Simulation summary

Compound; Space group; System; Theory; Result; measured
SnGeSi4; #156; 8 GPa; PBE0; theoretical smallest direct gap 1.826 eV; -
BaNiO2; #63; applied [001]–[010] shear of +1.2%; TPSSh; "theoretical smallest direct gap 1.782 eV; energy relative to the unstrained cell 0.150 meV/atom; shear stress 0.278 GPa"; -
ordered Mg0.75Zn0.25Se; #38; -; r2SCAN+SOC; theoretical smallest direct gap 2.532 eV; -
TlLiZn3O4; #8; -; r2SCAN; theoretical smallest direct gap 2.161 eV; -
TiIrBi; #216; at the lattice parameters of TiCoBi; LDA; theoretical smallest direct gap 1.850 eV; -
h-BN; P63/mmc; +2.4% shear strain between [11-20] and [0001]; HSE12s; theoretical smallest direct gap 6.154 eV; BN (hexagonal (h-BN), P63/mmc): smallest direct gap = 6.45 eV (film, doped, 300 K, photocurrent excitation spectroscopy)
Sc3GaAl2N6; #164; -; SCAN0; theoretical smallest direct gap 4.232 eV; -
CdO; R3m; -; HSE06; theoretical smallest direct gap 1.052 eV; CdO (rocksalt, Fm-3m): smallest direct gap = 2.3 eV (optical band gap)